SiGe$_3$O$_8$ (Immm, orthorhombic), (001)-plane biaxial strain: +3% by HSE06@PBE -> calculated lowest direct band-gap energy E$_{dir}$ 3.330 eV
HfSiO$_4$ (F-43m, cubic) by HSE06+D3(BJ) -> calculated lowest direct band-gap energy E$_{dir}$ 6.322 eV
Mg2Zn2SSe3 (P3m1), -0.5% biaxial strain in the (0001) plane by PBE0@PBE -> calculated lowest direct band-gap energy E$_{dir}$ 3.658 eV
Ga2AlN3 (Immm), -3% uniaxial strain along [100] by DFT (LDA) -> calculated lowest direct band-gap energy E$_{dir}$ 1.386 eV [lab value: Ga2AlN3 (alloy, P63mc): band gap 4.09 eV (film, photoluminescence peak)]